Simulation summary

crystal  space group  system  functional  remark  result  experimental value
ScAl₃C₃  P6₃/mmc  +0.75% biaxial strain parallel to (0001)  r²SCAN  -  out-of-plane strain normal to (0001) -0.307 %  -
Heusler AuAgZn₂  -  -  PBE  -  a-axis lattice constant 6.363 Å; ρ_calc 11.23 g/cm³; ⟨d_NN⟩ 2.755 Å  a = 6.294 Å (L2_1 Cu2MnAl type, slow cooled to room temperature)
ordered Mg₀.₅Zn₀.₅Se  P3m1  biaxially strained by +1.6% in the (0001) plane, cell otherwise fixed  PBEsol+D3(BJ)  -  calculated lowest direct band-gap energy E_dir 1.677 eV  -
MoPd2NiGe2  P-4m2  -  PBE  -  ΔH_f -0.15 eV per atom  -
ScCo6Ge6  P6/mmm  -  PBEsol  -  average DOS within approximately ±0.4 eV of the Fermi level 0.713 states/eV per atom  -
hcp Ru  P6₃/mmc  -  r²SCAN  -  atomic volume 13.6 A^3/atom  volume 13.57 Å³/atom (diffraction)
SiO₂  I4̄m2  biaxially strained by +1.5% in the (100) plane, cell otherwise fixed  Vashishta (force field)  -  strain-induced change in total energy 1.736 meV atom⁻¹; mean in-plane normal stress in the tension-positive convention 0.879 GPa  -
CoCu  Pmm2  -  PET-OMat-S (machine-learned potential)  without LO-TO splitting  highest-frequency Γ mode without LO–TO splitting 271 cm^-1  -
ordered AlAs₀.₅Sb₀.₅  P3m1  -  WC  -  S-wave velocity of the polycrystalline material 2.849 km s⁻¹; Debye characteristic temperature from elastic data 317.3 K  -
WAl₅  P6₃22  under uniaxial strain of -0.8% in the [0001] direction  LDA  -  average DOS within approximately ±0.4 eV of the Fermi level 0.179 states/eV per atom; strain-induced change in total energy 0.792 meV atom⁻¹; σ_uniaxial (tensile > 0) -2.247 GPa  -
Ge  P4₃2₁2  -  PBE  doubtful  average electronic part of the relative permittivity 37.68; directionally averaged long-wavelength refractive index 6.139  Ge (Fd-3m): electronic permittivity 16 (square of refractive index); Ge (phase not stated): refractive index 4.0032 (at 10000 nm, 293 K, mean of ten samples)
VNbO₄  Cmmm  under uniaxial strain of -3% in the [100] direction  PBEsol  -  magnetic moment per atom 0.31 μ_B/atom  -